Calculated properties

Ru2Si3 (space group P-3m1) | OFR2 | formation energy from the elements: -0.35 eV/atom
VRh (space group P2/m), +1% biaxial strain in the (001) plane | r²SCAN+SOC | DOS within ~0.2 eV of E_F: 0.715 states/eV per atom | strain energy per atom: 3.605 meV per atom | mean in-plane stress σ_∥ (positive = tensile): 4.148 GPa
CdScAu2Si2 (space group P-6m2) | DFT-PBEsol | V/N: 17.6 Å³ per atom
RbZn5 (space group P6/mmm) | rev-vdW-DF2 | DOS within ~0.2 eV of E_F: 0.425 states/eV per atom
MgRh2CuB (space group P4/mmm) | DFT-r2SCAN | formation energy from the elements: -0.38 eV/atom
CuCdGaS3 (space group Cm) | HISS | V/N: 20.7 Å³ per atom
α-AgGaO2, -3% uniaxial strain along [0001], other dimensions held | DFT-HSE06 | theoretical band gap: 2.27 eV; vs expt.: unstrained AgGaO2 (α, delafossite, R-3m): band gap 2.38 eV
ordered ZnS0.2Se0.8 (space group R3m) | DFT-PBEsol | lowest q = 0 optical phonon frequency ν_opt (minus sign if imaginary): 37.88 cm⁻¹
GeSi3C3Sn (space group Cm) | r²SCAN+SOC (remark: doubtful: the gap is so narrow that the bands may be inverted) | average electron effective mass: 0.23 m_e
AlP (space group P42/mnm), +1.5% biaxial strain in the (100) plane | GFN1-xTB (tight binding) | V/N: 22.9 Å³ per atom
GaAl5As5Sb (space group P3m1) | DFT-r2SCAN | lowest q = 0 optical phonon frequency ν_opt (minus sign if imaginary): 43.08 cm⁻¹ | lattice thermal conductivity at 300 K, averaged over x, y and z: 36.16 W m⁻¹ K⁻¹ | κ_lat ⊥ c at 300 K: 43.71 W m⁻¹ K⁻¹ | Tr(κ_L)/3 at 300 K with zero isotopic mass variance: 36.53 W m⁻¹ K⁻¹
CoSn2 (space group I4/mcm) | DFT-PBEsol | V/N: 17.7 Å³ per atom; vs expt.: volume 18.42 Å³/atom (diffraction)